First-principles data

Calculations on Si-III ((001) plane strained biaxially by +3%, remaining dimensions unchanged) with PET-MAD-S 1.6 (machine-learned potential) yield an energy relative to the unstrained cell of 21.01 meV/atom and a mean in-plane stress, positive in tension of 5.750 GPa. Calculations on CuAu-ordered Ga2AsP (-4.5% biaxial strain parallel to (001)) with PBE+D3(BJ) yield a mean electron effective mass of 0.35 electron masses. With DFT (PBEsol), we obtain for SmLaSb2Te2 (P4mm) (+1.5% biaxial strain parallel to (100)) a net magnetic moment of 0.87 μB per atom. With r2SCAN meta-GGA, we obtain for Pd2HgAg (C2/m) a volume of 16.8 Å³ per atom. Calculations on NiCu7 (Cmmm) with LAK (remark: doubtful: it includes the strain energy of another functional's geometry) yield a formation energy of 0.03 eV per atom. Calculations on Na3PS2Se2 (P21) with DFT (PBE) yield a calculated band gap of 1.50 eV. Calculations on Ag3CuNi2Sn2 (Pm) with DFT-LDA (remark: doubtful: it includes the strain energy of another functional's geometry) yield a formation energy of 0.05 eV per atom. With r2SCAN meta-GGA, we obtain for BiPb2TaO6 (Pmm2) (remark: doubtful: it includes the strain energy of another functional's geometry) a formation energy of -1.88 eV per atom. With revPBE, we obtain for RuFeTe2Se2 (P2/m) (remark: doubtful) a formation energy of -0.20 eV per atom. With DFT (PBE), we obtain for RbAgAu6S4 (Cm) (+2% [010] uniaxial strain) a hole mass (harmonic mean over directions) of 1.891 m_e, an energy relative to the unstrained cell of 4.732 meV/atom and a uniaxial stress, positive in tension of 2.724 GPa. Calculations on BaZnOS (Cmcm) (+1.2% biaxial strain parallel to (100)) with DFT (PBEsol) yield a volume of 19.3 Å³ per atom. In the lab, unstrained BaZnOS (Cmcm) shows a volume of 19.47 Å³/atom (240 K, diffraction). With DFT (PBEsol), we obtain for Ge2ScSbTe5 (Cm) a volume of 29.0 Å³ per atom. With PET-OMat-S (machine-learned potential), we obtain for LiMgAuSn (F-43m) (with the lattice vectors of LiMgPdSn) a lowest optical phonon at the zone centre (negative if imaginary) of 117.8 cm⁻¹. With r2SCAN meta-GGA, we obtain for In4As3P (P-43m) (+2.4% biaxial strain parallel to (001)) an energy relative to the unstrained cell of 7.811 meV/atom and a mean in-plane stress, positive in tension of 1.825 GPa. Calculations on YPb2NbO6 (P4/mmm) (with the lattice vectors of ScPb2NbO6) with mBJ (remark: doubtful) yield a mean electron effective mass of 0.56 electron masses. Calculations on InScAlN3 (P3m1) with DFT (PBE) (remark: doubtful: it includes the strain energy of another functional's geometry) yield a formation energy of -0.86 eV per atom.